When tetragonal Ba2HfO4 (I4/mmm) (lattice parameters set to Ba2GeO4 values) is calculated with rMGGAC, the theoretical lowest direct band-gap energy E_dir is 4.097 eV.
We ran DFT-HSE06 on trigonal MgZn3Se4 (P3m1) and found that its theoretical lowest direct band-gap energy E_dir is 2.590 eV.
We ran evGW0@r²SCAN on tetragonal Ba4HfGe3O12 (P4/mmm) and found that its theoretical lowest direct band-gap energy E_dir is 3.745 eV.
We ran DFT-r2SCAN on tetragonal InB2AlN4 (I-4) and found that its theoretical lowest direct band-gap energy E_dir is 3.716 eV.
We ran PBEsol+D3(BJ) on SO2 (Fdd2) and found that its theoretical lowest direct band-gap energy E_dir is 3.031 eV.
We ran DFT-HSE06 on trigonal Ba3S2Se (P-3m1) and found that its theoretical lowest direct band-gap energy E_dir is 3.163 eV and its m_h* (harmonic average over directions) is 0.632 m0.
When tetragonal PbO (I4/m) is calculated with TASK, the theoretical lowest direct band-gap energy E_dir is 3.012 eV. Measurements on PbO (P4/nmm) find a smallest direct gap of 2.84 eV (300 K, optical absorption).
When trigonal Sr3SeTe2 (P-3m1) is calculated with PBE0, the theoretical lowest direct band-gap energy E_dir is 3.934 eV.
We ran DFT-HSE06 on hexagonal ScN (P-6m2) and found that its theoretical lowest direct band-gap energy E_dir is 0.962 eV. Experimentally, ScN (rock-salt, Fm-3m) has a smallest direct gap of 2.1 eV.
We ran rVV10 on trigonal TeP2O6F2 (P-3) and found that its theoretical lowest direct band-gap energy E_dir is 3.634 eV.
When cubic CaZrF6 (Fm-3m) (+2.4% biaxial strain in the (001) plane) is calculated with GLLB-SC, the theoretical lowest direct band-gap energy E_dir is 11.55 eV.
When BaCdOSe (P63mc) is calculated with PBEsol+D3, the theoretical lowest direct band-gap energy E_dir is 1.477 eV.